Formula, Space group, Case, Method, Remark, Result, experiment
Ni2Cu2Al3, "I4mm, no. 107", (001)-plane biaxial strain: -1.2%, rev-vdW-DF2, -, density of states within about 0.2 eV of the Fermi energy 0.324 states/eV per atom, -
Cu2CoCrO4, "P-3m1, no. 164", parallel spins, AK13, -, magnetic moment per atom 0.37 μB/atom, -
PbHfS3, "Pm-3m, no. 221", -, PBEsol, -, mean atomic volume 23.5 Å³ per atom, PbHfS3 (Pnma): volume = 23.40 Å³/atom (diffraction)
Y3Co2Zn4, "P-6, no. 174", -, r2SCAN+rVV10, -, density of states within about 0.2 eV of the Fermi energy 0.754 states/eV per atom, -
NiAg2CuO4, P2/m, -, vdW-DF, doubtful: it includes the strain energy of another functional's geometry, formation enthalpy -0.53 eV/atom, -
LaOs2Ge2, "I4/mmm, no. 139", -, PBEsol, -, density of states within about 0.2 eV of the Fermi energy 0.542 states/eV per atom; shear modulus (VRH average) 68.05 GPa; Young's modulus E in the Hill approximation 176.8 GPa; elastic constant C11 235.8 GPa; elastic constant C12 98.06 GPa; elastic constant C13 110.6 GPa, -
Fe7Co, Fm-3m, -, OFR2, doubtful: it includes the strain energy of another functional's geometry, formation enthalpy 0.16 eV/atom, -
C34H28N4, "C2/m, no. 12", pressurized to 3 GPa, r2SCAN+D3(BJ), -, calculated band-gap energy 1.00 eV, -